At the DFT-PBEsol level, GeTe (P6$_3$/mmc, #194) shows a volume of 26.2 Å³/atom. Measurements on GeTe (Fm-3m) find a volume of 26.81 Å³/atom (diffraction).